Calculated properties

* CsRbHfI6 (space group F-43m, cubic): PBE Hill shear modulus 4.22 GPa, Young's modulus (Voigt–Reuss–Hill average) 10.82 GPa, c11 12.32 GPa, c12 6.27 GPa, c44 5.27 GPa
* rock salt YN (space group Fm-3m, cubic): SevenNet-l3i5 (machine-learned potential) Hill shear modulus 106.0 GPa, Young's modulus (Voigt–Reuss–Hill average) 258.9 GPa, c11 285.4 GPa, c12 90.14 GPa, c44 111.9 GPa
* GaNbO4 (space group Cmmm, orthorhombic): MACE-MPA-0 (machine-learned potential) Hill shear modulus 81.52 GPa, Young's modulus (Voigt–Reuss–Hill average) 211.5 GPa
* InS (space group P63/mmc, hexagonal), under 2 GPa: PET-OMat-S+D3(BJ) (machine-learned potential) Hill shear modulus 22.38 GPa, Young's modulus (Voigt–Reuss–Hill average) 57.69 GPa, c11 90.59 GPa, c12 29.24 GPa, c13 24.16 GPa, c33 75.71 GPa
* Si3Sb4 (space group P63/m, hexagonal): PET-OMat-S (machine-learned potential) Hill shear modulus 9.38 GPa, Young's modulus (Voigt–Reuss–Hill average) 25.81 GPa, c11 45.06 GPa, c12 25.96 GPa, c13 29.66 GPa, c33 51.67 GPa
* fcc Ir (space group Fm-3m, cubic): MEAM (force field) Hill shear modulus 225.0 GPa, Young's modulus (Voigt–Reuss–Hill average) 561.7 GPa, c11 600.5 GPa, c12 257.4 GPa, c44 269.8 GPa [measured: shear modulus = 214 GPa, Young's modulus = 524 GPa (annealed), C11 = 590 GPa (fcc), C12 = 242 GPa (fcc, 298 K), C44 = 262 GPa (fcc)]
* wurtzite GaN (space group P63mc, hexagonal): r²SCAN+D3(BJ) Hill shear modulus 115.3 GPa, Young's modulus (Voigt–Reuss–Hill average) 290.4 GPa, c11 373.2 GPa, c12 136.9 GPa, c13 102.5 GPa [measured: shear modulus = 118 GPa, Young's modulus = 323 GPa (single crystal, 298 K), C11 = 390 GPa (single crystal, 300 K), C12 = 145 GPa (298 K), C13 = 106 GPa (wurtzite)]
* Ba3Ti2SnO9 (space group Cm, monoclinic): MACE-MPA-0 (machine-learned potential) Hill shear modulus 49.27 GPa, Young's modulus (Voigt–Reuss–Hill average) 128.3 GPa, Hill-averaged Poisson ratio 0.302, longitudinal sound velocity vl (polycrystalline) 5.268 km s⁻¹, polycrystalline transverse sound velocity 2.804 km s⁻¹, θD from the mean sound velocity 390.7 K
* TiBr2 (space group Fm-3m, cubic): PBEsol Hill shear modulus 25.71 GPa, Young's modulus (Voigt–Reuss–Hill average) 66.65 GPa, largest local magnetic moment (spin contribution) 1.603 μB, Hill-averaged Poisson ratio 0.296, longitudinal sound velocity vl (polycrystalline) 4.223 km s⁻¹, polycrystalline transverse sound velocity 2.272 km s⁻¹
* Sc2Ga2AlN5 (space group R-3m, rhombohedral): MACE-MPA-0 (machine-learned potential) Hill shear modulus 113.2 GPa, Young's modulus (Voigt–Reuss–Hill average) 288.9 GPa, c11 410.7 GPa, c12 141.2 GPa, c13 93.00 GPa, c33 457.5 GPa
* Co3Ni5Si8 (space group Pm, monoclinic): GFN1-xTB (tight binding) Hill shear modulus 50.93 GPa, Young's modulus (Voigt–Reuss–Hill average) 133.7 GPa, Hill-averaged Poisson ratio 0.313, longitudinal sound velocity vl (polycrystalline) 5.838 km s⁻¹, polycrystalline transverse sound velocity 3.046 km s⁻¹, θD from the mean sound velocity 430.0 K
* Ga3AlPBi3 (space group Cm, monoclinic): PET-MAD-S 1.6 (machine-learned potential) Hill shear modulus 27.77 GPa, Young's modulus (Voigt–Reuss–Hill average) 69.62 GPa, Hill-averaged Poisson ratio 0.254, longitudinal sound velocity vl (polycrystalline) 3.619 km s⁻¹, polycrystalline transverse sound velocity 2.079 km s⁻¹, θD from the mean sound velocity 224.1 K
* RbLuAsI (space group R3m, rhombohedral): MACE-MPA-0 (machine-learned potential) Hill shear modulus 6.51 GPa, Young's modulus (Voigt–Reuss–Hill average) 17.20 GPa, c11 46.77 GPa, c12 21.09 GPa, c13 9.19 GPa, c33 11.85 GPa
* Pd (space group Fm-3m): PET-MAD-S 1.6 (machine-learned potential) Hill shear modulus 38.99 GPa, Young's modulus (Voigt–Reuss–Hill average) 108.9 GPa, c11 199.1 GPa, c12 162.1 GPa, c44 63.90 GPa, Hill-averaged Poisson ratio 0.396 [measured: shear modulus = 43.6 GPa (fcc, 298 K, annealed), Young's modulus = 112 GPa, C11 = 234.1 GPa, C12 = 176 GPa (fcc, 298 K), C44 = 71.2 GPa (0 K, low-temperature limit), Poisson's ratio = 0.39 (polycrystal, 295 K)]
* zinc-blende SiGe (space group F-43m): Tersoff (force field) Hill shear modulus 56.96 GPa, Young's modulus (Voigt–Reuss–Hill average) 140.1 GPa, relative energy E_rel (reference: P63mc structure) -1.67 meV atom⁻¹
* NbTi3O8 (space group Cmmm, orthorhombic): MACE-MPA-0 (machine-learned potential) Hill shear modulus 84.71 GPa, Young's modulus (Voigt–Reuss–Hill average) 220.9 GPa
* SnSiO4 (space group F-43m, cubic): PBEsol Hill shear modulus 22.69 GPa, Young's modulus (Voigt–Reuss–Hill average) 63.67 GPa, c11 124.3 GPa, c12 101.9 GPa, c44 36.28 GPa, Hill-averaged Poisson ratio 0.403
* CuSnO2 (space group I4mm, tetragonal): MACE-MPA-0 (machine-learned potential) Hill shear modulus 30.99 GPa, Young's modulus (Voigt–Reuss–Hill average) 84.68 GPa, c11 133.2 GPa, c12 103.9 GPa, c13 76.19 GPa, c33 170.2 GPa
* CoPd3 (space group Pm-3m): MACE-MPA-0 (machine-learned potential) Hill shear modulus 69.85 GPa, Young's modulus (Voigt–Reuss–Hill average) 182.6 GPa, c11 211.1 GPa, c12 131.1 GPa, c44 101.5 GPa, Hill-averaged Poisson ratio 0.307
* V2C (space group P-3m1, trigonal): PET-OMAD-S (machine-learned potential) Hill shear modulus 87.10 GPa, Young's modulus (Voigt–Reuss–Hill average) 230.6 GPa, c11 426.9 GPa, c12 115.0 GPa, c13 113.9 GPa, c33 421.6 GPa
* HfTi3Si8 (space group Amm2, orthorhombic): PET-OMAD-S (machine-learned potential) Hill shear modulus 96.09 GPa, Young's modulus (Voigt–Reuss–Hill average) 232.2 GPa, Hill-averaged Poisson ratio 0.208, longitudinal sound velocity vl (polycrystalline) 7.051 km s⁻¹, polycrystalline transverse sound velocity 4.281 km s⁻¹, θD from the mean sound velocity 578.5 K
* rock salt InN (space group Fm-3m, cubic): LAK Hill shear modulus 102.6 GPa, Young's modulus (Voigt–Reuss–Hill average) 256.6 GPa, c11 270.6 GPa, c12 121.8 GPa, c44 127.2 GPa
* RuFe2Co (space group P4/mmm, tetragonal): MACE-MPA-0 (machine-learned potential) Hill shear modulus 85.88 GPa, Young's modulus (Voigt–Reuss–Hill average) 224.5 GPa, c11 255.6 GPa, c12 162.8 GPa, c13 166.3 GPa, c33 243.2 GPa
* cubic PbZrO3 (space group Pm-3m, cubic): PBE Hill shear modulus 79.97 GPa, Young's modulus (Voigt–Reuss–Hill average) 205.2 GPa, c11 295.1 GPa, c12 89.03 GPa, c44 67.45 GPa [measured: C11 = 180.3 GPa (cubic perovskite, single crystal, paraelectric phase, softened close to the antiferroelectric transition temperature, Brillouin light scattering), C44 = 71.3 GPa (cubic perovskite, single crystal, paraelectric phase, about 151 K above the antiferroelectric transition, Brillouin light scattering)]